First-principles data

Experimentally, Pd2In3 (P-3m1) has a = 4.52, c = 5.49 Å (D5_13). With vdW-DF3-opt2, we obtain for Pd$_2$In$_3$ [P$\bar{3}$m1] a lattice parameter a of 4.558 Å and a lattice constant c of 5.583 Å. Experimentally, SmAlO3 (Pnma) has a = 5.29, b = 7.474, c = 5.291 Å (diffraction, on the paper's own axes). Calculations on SmAlO$_3$ (samarium aluminate) [Pnma] with PBE yield a lattice parameter a of 5.360 Å, a lattice parameter b of 7.542 Å and a lattice constant c of 5.319 Å. When CeCo3B2 (P6/mmm) is measured, a = 5.057 Å (298 K). Calculations on hexagonal CeCo3B2 [P6/mmm, hexagonal] with r2SCAN yield a lattice parameter a of 5.124 Å and a lattice constant c of 2.897 Å. In the lab, K4Si23 (Pm-3n) shows a = 10.3 Å (diffraction). With PBEsol, we obtain for type-I clathrate K$_4$Si$_{23}$ a lattice parameter a of 10.261 Å. Measurements on Hf3Si2 (P4/mbm) find a = 7 Å (U3Si2 type). With r2SCAN-L, we obtain for Hf3Si2 [P4/mbm] a lattice parameter a of 7.002 Å and a lattice constant c of 3.670 Å. As measured, AgCl (Fm-3m) has a = 5.55 Å (cubic). Calculations on rock-salt AgCl [Fm-3m] with SCAN yield a lattice parameter a of 5.528 Å. Experiment gives USi2 (I41/amd) a = 3.98 Å (X-ray diffraction). Calculations on alpha-uranium disilicide with HSEsol yield a lattice parameter a of 3.895 Å and a lattice constant c of 14.537 Å. Experiment gives Ni2SiO4 (Fd-3m) a = 8.042 Å (spinel, X-ray powder diffraction). Calculations on gamma-nickel orthosilicate with PBE+D3 (remark: D3 may have made this false) yield a lattice parameter a of 8.077 Å.